Simulation summary

We ran HSEsol+SOC on a (010)-oriented surface of GeZr [Cmcm] (15.1 Å slab) and found that its computed band gap E_g is 0.0 eV. Experiment gives bulk GeZr (Pnma) a band gap of 0 eV (metallic, no gap).
We ran mBEEF on a slab model of the (100) surface of C4MoW3 (film thickness ca. 7 Å, Miller–Bravais indices {11-20} in the hexagonal parent, Nb substitution at the outermost Mo positions) and found that its computed band gap E_g is 0.0 eV.
We ran HISS+SOC on a slab model of the (010) surface of Li2O3Pb (approximately 14 Å thick, with Zr on the outermost Pb sites) and found that its computed band gap E_g is 2.6 eV.
When a (11-20)-oriented surface of Cd4HgSTe4 [R3m] (4.5 Å slab) is calculated with DFT-LDA, the computed band gap E_g is 1.9 eV.
When Ni2ZnAl2 [P-3m1] is calculated with MS-PBEl, the computed band gap E_g is 0.0 eV.
We ran HISS on the (110) surface of Co2Ni2GeSi3 [Fmm2] (4.4 Å film) and found that its computed band gap E_g is 0.0 eV.
When a slab model of the (10-10) surface of IrLa3Ni2Zn3 (approximately 12 Å thick, indexed in the ordered unit cell, with Pr on the outermost La sites) is calculated with GGA-PBEsol, the computed band gap E_g is 0.0 eV.
When As2CuMn2O8 [P-1] is calculated with HSE, the computed band gap E_g is 2.4 eV.
We ran HISS on the (311) surface of Pd3In [Pm-3m] (7.2 Å film) and found that its computed band gap E_g is 0.0 eV.
We ran HSE on a (11-20)-oriented surface of AgIn2Sr [R-3m] (9.3 Å slab) and found that its computed band gap E_g is 0.0 eV.
We ran HSE on a (11-20)-oriented surface of Ti [R-3m] (7.2 Å slab) and found that its computed band gap E_g is 0.0 eV. In the lab, bulk Ti (P63/mmc) shows a band gap of 0 eV (a metal, no gap).
When the (001) surface of Cd2CuP2O8 [P-1] (19.5 Å film) is calculated with r2SCAN+D3(BJ)-ATM, the computed band gap E_g is 1.7 eV.
We ran HISS on Ba2CuNi [R3m] and found that its computed band gap E_g is 0.0 eV.
When the (001) surface of PbS2 [Pa-3] (10.3 Å film) is calculated with r²SCAN, the computed band gap E_g is 1.2 eV.
We ran HSE on AgGaTe2 [P21/c] and found that its computed band gap E_g is 1.3 eV. In experiments on AgGaTe2 (chalcopyrite, I-42d), the band gap is 1.32 eV (298 K, direct).
When a (111)-oriented surface of Fe3Sn [Pm-3m] (6.5 Å slab) is calculated with PBEsol+DMFT, the computed band gap E_g is 0.0 eV.